Calculated properties

r²SCAN+D3(BJ) gives C2H8FN4O4P (space group Cc, monoclinic) (-0.5% [001] uniaxial strain) an atomic volume of 9.1 Å3/atom. In the lab, unstrained C2H8FN4O4P (Cc) shows a volume of 9.40 Å³/atom (120 K, diffraction).